DFT results

When Sc2RhPt in P4/mmm is calculated with DFT (PBEsol) (remark: without LO-TO splitting), the highest zone-center phonon is 311 cm⁻¹. We ran PBEsol+D3(BJ) on K2HgTe2 in I4/mmm (remark: without LO-TO splitting) and found that its highest zone-center phonon is 215 cm⁻¹. When Rb₂PdF₅ in P4/mmm, No. 123 (under 7.5 GPa) is calculated with PET-MAD-S 1.6 (machine-learned potential) (remark: without LO-TO splitting), the highest zone-center phonon is 596 cm⁻¹. When Zn₅S₄Te in R3m, No. 160 (under 1.5 GPa) is calculated with Stillinger-Weber (force field) (remark: without LO-TO splitting), the highest zone-center phonon is 460 cm⁻¹. We ran DFT-LDA on Pt₂Si in I4/mmm, No. 139 (remark: without LO-TO splitting) and found that its highest zone-center phonon is 348 cm⁻¹. We ran rev-vdW-DF2 on CdPt2Si2 in C2/m (remark: without LO-TO splitting) and found that its highest zone-center phonon is 402 cm⁻¹. We ran DFT (PBEsol) on Ga₄Se₃S₅ in P1, No. 1 (-1.2% biaxial strain parallel to (001)) (remark: without LO-TO splitting) and found that its highest zone-center phonon is 384 cm⁻¹. When Na₂ZnGeTe₄ in I4̄, No. 82 is calculated with PET-OMat-S (machine-learned potential) (remark: without LO-TO splitting), the highest zone-center phonon is 214 cm⁻¹. We ran DFT (r2SCAN) on Li3Ga in Fm-3m (-1.2% biaxial strain in the (110) plane) (remark: without LO-TO splitting) and found that its highest zone-center phonon is 404 cm⁻¹. We ran PET-OMat-S+D3(BJ) (machine-learned potential) on HfSSe in P3m1 (at 4 GPa) (remark: without LO-TO splitting) and found that its highest zone-center phonon is 343 cm⁻¹. We ran DFT (r2SCAN) on Ca₄Po₃S in Pm3̄m, No. 221 (remark: without LO-TO splitting) and found that its highest zone-center phonon is 189 cm⁻¹. When full-Heusler TiFe2Ge in Fm-3m is calculated with PET-OMat-S (machine-learned potential) (remark: without LO-TO splitting), the highest zone-center phonon is 282 cm⁻¹. When C₂BiO₃ in C2/m, No. 12 is calculated with MACE-MPA-0+D3(BJ) (machine-learned potential) (remark: without LO-TO splitting), the highest zone-center phonon is 1750 cm⁻¹. We ran PET-MAD-S 1.6 (machine-learned potential) on TaRh₇ in Fm3̄m, No. 225 (remark: without LO-TO splitting) and found that its highest zone-center phonon is 244 cm⁻¹. As measured, TaP (I41md) has a highest zone-centre phonon of 410.9 cm⁻¹ (non-centrosymmetric body-centred tetragonal (NbAs type), single crystal, 300 K, polarized micro-Raman). When TaP in I4₁md, No. 109 is calculated with SG4 (remark: without LO-TO splitting), the highest zone-center phonon is 410 cm⁻¹. When RbKPdBr₄ in Pmmm, No. 47 (under 3 GPa) is calculated with vdW-DF2 (remark: without LO-TO splitting), the highest zone-center phonon is 224 cm⁻¹. When BaMnWO6 in P312 is calculated with CHGNet 0.3.0 (machine-learned potential) (remark: without LO-TO splitting), the highest zone-center phonon is 678 cm⁻¹. We ran GFN1-xTB (tight binding) on cooperite (PtS) (applied [110]–[001] shear of +2.25%) (remark: doubtful: it relaxed to a cell whose proportions differ from the given one's by over 8%; without LO-TO splitting) and found that its highest zone-center phonon is 370 cm⁻¹. We ran hybrid DFT (HSE06) on Ti2AlCu in P4/mmm (on the lattice of Ti2AlAg) (remark: without LO-TO splitting) and found that its highest zone-center phonon is 327 cm⁻¹. We ran DFT (r2SCAN) on AgHg₂GaTe₄ in I4̄2m, No. 121 (+2.4% biaxial strain parallel to (001)) (remark: without LO-TO splitting) and found that its highest zone-center phonon is 191 cm⁻¹. When MgCu₂Zn in Fm3̄m, No. 225 is calculated with DFT-LDA (remark: without LO-TO splitting), the highest zone-center phonon is 306 cm⁻¹. We ran DFT (PBEsol) on YCrF₆ in R3̄, No. 148 (remark: without LO-TO splitting) and found that its highest zone-center phonon is 641 cm⁻¹. We ran DFT-LDA on HgSn4S5 in R-3m (remark: without LO-TO splitting) and found that its highest zone-center phonon is 227 cm⁻¹. When Ga₂Al₃As₅ in Imm2, No. 44 is calculated with PET-OMAD-S (machine-learned potential) (remark: without LO-TO splitting), the highest zone-center phonon is 354 cm⁻¹.